Q: What does PW91 give for a sheet of TiSeTe?
A: The density of states within about 0.2 eV of the Fermi level is 0.432 states/eV per atom.

Q: What does r²SCAN give for trigonal InGaO$_{2}$ [P3m1] (remark: doubtful)?
A: The density of states within about 0.2 eV of the Fermi level is 0.111 states/eV per atom.

Task: estimate the GGA-PBE result for a 2D sheet of vanadium(IV) selenide (VSe$_{2}$) (under an in-plane biaxial strain of +1.5%) (remark: not the ground state; doubtful).
Answer: density of states within about 0.2 eV of the Fermi level 0.481 states/eV per atom

Q: What does LAK give for TaWZr2Si4 [Pmmm] (at 2.5 GPa)?
A: The density of states within about 0.2 eV of the Fermi level is 0.507 states/eV per atom.

Q: What does GGA-PBE give for CoPtNi [Imm2] (-1% biaxial strain in the (001) plane)?
A: The density of states within about 0.2 eV of the Fermi level is 0.948 states/eV per atom, the mean Fermi velocity is 3.258 10⁵ m/s, the spin polarisation near the Fermi level is -62.23 %, the largest spin moment on one atom is 1.951 μB, the energy relative to the unstrained cell is 3.283 meV/atom and the mean in-plane stress, positive in tension is -3.783 GPa.

Q: What does r²SCAN give for a 2D sheet of WAsBr (under an in-plane biaxial strain of +0.5%) (remark: doubtful)?
A: The density of states within about 0.2 eV of the Fermi level is 0.191 states/eV per atom.

Q: What does GGA-PBEsol give for monoclinic SnGeSi [C2/m]?
A: The density of states within about 0.2 eV of the Fermi level is 0.087 states/eV per atom.

Q: What does GGA-PBE give for a 2D sheet of NbWS$_{2}$Se$_{2}$ (under an in-plane biaxial strain of +0.75%)?
A: The density of states within about 0.2 eV of the Fermi level is 0.574 states/eV per atom.

Q: What does PW91 give for Co3Ni2Ag [P-3m1] (on the lattice of Co3Ni2Cu)?
A: The density of states within about 0.2 eV of the Fermi level is 1.069 states/eV per atom, the spin polarisation near the Fermi level is -69.77 % and the largest spin moment on one atom is 1.705 μB.

Q: What does GGA-PBEsol give for NaAgSc2Te2Se2 [P4/mmm] (+1.8% shear strain between [110] and [001])?
A: The density of states within about 0.2 eV of the Fermi level is 0.263 states/eV per atom, the energy relative to the unstrained cell is 0.341 meV/atom and the shear stress is 0.280 GPa.

Q: What does r²SCAN give for BaSnO2S [P4/mmm] (remark: doubtful)?
A: The density of states within about 0.2 eV of the Fermi level is 0.056 states/eV per atom.

Task: estimate the GGA-PBE result for hexagonal iron monoselenide [P6$_{3}$/mmc] (ε$_{biax}$ = +1.5% in the (0001) plane).
Answer: density of states within about 0.2 eV of the Fermi level 1.072 states/eV per atom, mean Fermi velocity 3.065 10⁵ m/s, spin polarisation near the Fermi level -42.89 %, largest spin moment on one atom 2.392 μB, energy relative to the unstrained cell 3.262 meV/atom and mean in-plane stress, positive in tension 2.176 GPa

Q: What does r²SCAN give for tetragonal CrHfN$_{2}$ [P4/mmm]?
A: The density of states within about 0.2 eV of the Fermi level is 0.310 states/eV per atom, the mean Fermi velocity is 6.133 10⁵ m/s, the spin polarisation near the Fermi level is 38.61 %, the shear modulus (Hill average) is 170.8 GPa, the Young's modulus (Hill average) is 417.1 GPa and the elastic constant C11 is 489.1 GPa.

Q: What does PBE+D3 give for cubic Li$_{2}$AuGe [F$\bar{4}$3m]?
A: The density of states within about 0.2 eV of the Fermi level is 0.252 states/eV per atom, the mean Fermi velocity is 9.928 10⁵ m/s, the Drude plasma energy (mean over directions) is 6.848 eV and the resistivity times mean free path, ρλ (mean over directions) is 10.78 10⁻¹⁶ Ω m².

Task: estimate the optB88-vdW result for orthorhombic NbW [Cmmm] (+1.5% uniaxial strain parallel to [010]).
Answer: density of states within about 0.2 eV of the Fermi level 0.620 states/eV per atom, mean Fermi velocity 7.662 10⁵ m/s, energy relative to the unstrained cell 2.157 meV/atom and uniaxial stress, positive in tension 2.584 GPa

Task: estimate the PW91 result for orthorhombic TaWRu$_{2}$ [Pmmm].
Answer: density of states within about 0.2 eV of the Fermi level 1.098 states/eV per atom and mean Fermi velocity 4.119 10⁵ m/s

Q: What does GGA-PBEsol give for hexagonal TaNbC$_{2}$ [P$\bar{6}$m2] (ε$_{biax}$ = -0.8% in the (0001) plane)?
A: The density of states within about 0.2 eV of the Fermi level is 0.417 states/eV per atom, the mean Fermi velocity is 6.300 10⁵ m/s, the energy relative to the unstrained cell is 3.583 meV/atom and the mean in-plane stress, positive in tension is -4.923 GPa.

Q: What does GGA-PBEsol give for trigonal NbWCN [P3m1]?
A: The density of states within about 0.2 eV of the Fermi level is 0.248 states/eV per atom and the mean Fermi velocity is 3.922 10⁵ m/s.

Task: estimate the LDA result for R8 germanium.
Answer: density of states within about 0.2 eV of the Fermi level 0.156 states/eV per atom

Task: estimate the GGA-PBEsol result for CuZr [Pm-3m] (+1.6% uniaxial strain along [110], other dimensions held).
Answer: density of states within about 0.2 eV of the Fermi level 1.331 states/eV per atom, mean Fermi velocity 3.041 10⁵ m/s, spin polarisation near the Fermi level -4.29 %, largest spin moment on one atom 0.118 μB and energy relative to the unstrained cell 1.819 meV/atom

Q: What does GGA-PBE give for rock-salt scandium(III) nitride [Fm$\bar{3}$m] (ε$_{biax}$ = -2% in the (001) plane)?
A: The density of states within about 0.2 eV of the Fermi level is 0.028 states/eV per atom, the energy relative to the unstrained cell is 14.00 meV/atom and the mean in-plane stress, positive in tension is -10.00 GPa.

Task: estimate the PBE+D2 result for rock-salt copper monoiodide (remark: doubtful).
Answer: density of states within about 0.2 eV of the Fermi level 0.269 states/eV per atom

Q: What does PBE+rVV10L give for cubic Laves phase YIr$_{2}$?
A: The density of states within about 0.2 eV of the Fermi level is 0.606 states/eV per atom.

Task: estimate the GGA-PBE result for rhombohedral PtNi [R$\bar{3}$m].
Answer: density of states within about 0.2 eV of the Fermi level 1.420 states/eV per atom, mean Fermi velocity 3.400 10⁵ m/s, spin polarisation near the Fermi level -62.98 % and largest spin moment on one atom 0.774 μB
Experiment gives Ni0.5Pt0.5 (alloy, Fm-3m) an ordered moment of 0.28 μB (for Ni, magnetic diffuse neutron scattering).

Task: estimate the r²SCAN result for zinc-blende niobium(III) nitride.
Answer: density of states within about 0.2 eV of the Fermi level 0.679 states/eV per atom, mean Fermi velocity 3.816 10⁵ m/s and energy relative to the wurtzite structure 40.85 meV/atom

Q: What does r²SCAN give for orthorhombic MoPtNi [Imm2]?
A: The density of states within about 0.2 eV of the Fermi level is 0.632 states/eV per atom and the mean Fermi velocity is 4.481 10⁵ m/s.

Task: estimate the GGA-PBEsol result for CuPt-ordered InGaSb$_{2}$ (+2% biaxial strain parallel to (11$\bar{2}$0), zero out-of-plane strain).
Answer: density of states within about 0.2 eV of the Fermi level 0.034 states/eV per atom, energy relative to the unstrained cell 8.372 meV/atom and mean in-plane stress, positive in tension 2.027 GPa

Q: What does r²SCAN give for Ru3Pt [Pmm2]?
A: The density of states within about 0.2 eV of the Fermi level is 1.064 states/eV per atom and the mean Fermi velocity is 3.899 10⁵ m/s.

Task: estimate the GGA-PBE result for AgFeO2 [R-3m].
Answer: density of states within about 0.2 eV of the Fermi level 0.851 states/eV per atom, mean Fermi velocity 1.156 10⁵ m/s, spin polarisation near the Fermi level -91.01 % and largest spin moment on one atom 0.961 μB

Task: estimate the GGA-PBE result for gamma′-AlNi3 [Pm-3m].
Answer: density of states within about 0.2 eV of the Fermi level 0.869 states/eV per atom, mean Fermi velocity 2.416 10⁵ m/s, spin polarisation near the Fermi level -38.71 % and largest spin moment on one atom 0.246 μB
As measured, it has an ordered moment of 0.075 μB (cubic Cu3Au type (L1_2), for Ni, magnetisation).

Q: What does GGA-PBEsol give for orthorhombic PtCd$_{4}$ [Ccce]?
A: The density of states within about 0.2 eV of the Fermi level is 0.408 states/eV per atom.

Q: What does PBE+D3 give for orthorhombic GaAlBi$_{2}$ [Pmc2$_{1}$] (remark: doubtful)?
A: The density of states within about 0.2 eV of the Fermi level is 0.042 states/eV per atom.